First-principles data

With HSE03, we obtain for cubic boron monoarsenide (F4̄3m) a calculated minimum vertical band gap of 3.927 eV. As measured, it has a smallest direct gap of 4.12 eV (298 K, ellipsometry).

With GW (G0W0@LDA), we obtain for 3C-SiC (F-43m) (-1% uniaxial strain along [001]) a calculated minimum vertical band gap of 5.654 eV. Experimentally, unstrained SiC (cubic, F-43m) has a smallest direct gap of 6.0 eV (300 K).

Calculations on MgZnO2 (Cm) (+3% biaxial strain in the (001) plane, other dimensions held) with PBE+D3(BJ) yield a calculated minimum vertical band gap of 1.667 eV. As measured, MgZnO2 (alloy, P63mc) has a band gap of 4.5 eV (film).

Calculations on trigonal ordered InTe₀.₂₅Se₀.₅S₀.₂₅ (P3m1) with HSEsol yield a calculated minimum vertical band gap of 0.833 eV.

With hybrid DFT (HSE06), we obtain for ScGaAl2N4 (P4mm) (-2% uniaxial strain along [100]) a calculated minimum vertical band gap of 1.815 eV.

With r2SCANh, we obtain for Cs2SnClI5 (I4mm) (at 1 GPa) a calculated minimum vertical band gap of 0.925 eV.

Calculations on InGa3S4 (P3m1) (+2% biaxial strain in the (0001) plane) with PBEsol+D3(BJ) yield a calculated minimum vertical band gap of 0.854 eV.

With GLLB-SC, we obtain for tetragonal sodium bismuth tin oxide (NaBiSn₂O₆) (P4mm) (at 4.5 GPa) a calculated minimum vertical band gap of 4.485 eV.

With DFT (LDA), we obtain for rhombohedral ordered Cd₀.₂Zn₀.₈S (R3m) (+2% uniaxial strain along [0001], other dimensions held) a calculated minimum vertical band gap of 1.473 eV. As measured, Cd0.2Zn0.8S (alloy, F-43m) has a band gap of 3.25 eV (film, 190 nm, optical absorption).

With rev-vdW-DF2, we obtain for rhombohedral ordered Hf₀.₅Zr₀.₅NiSn (R3m) (+1.5% biaxial strain in the (11-20) plane) a calculated minimum vertical band gap of 0.781 eV.

With HSE06@PBE, we obtain for orthorhombic ordered Cd₀.₆Mg₀.₂Zn₀.₂Se₀.₂Te₀.₈ (C222) a calculated minimum vertical band gap of 1.664 eV.

Calculations on orthorhombic calcium lanthanum tantalum oxide (Ca₂LaTaO₆) (Pmm2) (at 2 GPa) with vdW-DF2 yield a calculated minimum vertical band gap of 2.331 eV.

Calculations on HfTiS4 (P-3m1) with LDA+U (remark: doubtful: the gap is so narrow that the bands may be crossed or inverted) yield a calculated minimum vertical band gap of 0.428 eV.

With HSE06@PBE, we obtain for monoclinic BiSb₃Se₂Te₄ (Cm) (+0.8% biaxial strain in the (001) plane) (remark: doubtful: the gap is so narrow that the bands may be crossed or inverted) a calculated minimum vertical band gap of 0.116 eV.

Calculations on SnWO5 (Pmn21) with HSE06@PBE yield a calculated minimum vertical band gap of 2.839 eV.

With GW (G0W0@LDA), we obtain for trigonal Sr₃SiSe (P3m1) (at 4 GPa) a calculated minimum vertical band gap of 1.080 eV.

With DFT (LDA), we obtain for rhombohedral calcium aluminum zirconium oxide (CaAl₂ZrO₆) (R32) a calculated minimum vertical band gap of 3.710 eV.

With HSE06@PBE, we obtain for monoclinic SiCl₃ (C2/m) (+6.75% shear strain between [010] and [100]) a calculated minimum vertical band gap of 6.194 eV.

Calculations on tetragonal ordered In₀.₁₂₅Ga₀.₆₂₅Sc₀.₂₅N (P4̄2m) (+2% uniaxial strain along [001]) with DFT (LDA) yield a calculated minimum vertical band gap of 2.019 eV.

Calculations on tetragonal AlPbS₂F (P4/mmm) (+6.75% shear strain between [001] and [100]) with DFT (LDA) (remark: doubtful: the gap is so narrow that the bands may be crossed or inverted) yield a calculated minimum vertical band gap of 0.413 eV.

With vdW-DF-cx, we obtain for Zr2PbSiO8 (I-4m2) (+1.6% uniaxial strain along [001]) a calculated minimum vertical band gap of 2.151 eV.

Calculations on SnGe2SeTe2 (P3m1) (+1.5% biaxial strain in the (0001) plane, other dimensions held) with HSE06@PBE yield a calculated minimum vertical band gap of 0.587 eV.

Calculations on orthorhombic Al₂B₂N₃P (Pmm2) with GW (G0W0@PBE) yield a calculated minimum vertical band gap of 2.419 eV.

Calculations on HfTiZr2O8 (I-42m) with revTPSS yield a calculated minimum vertical band gap of 3.677 eV.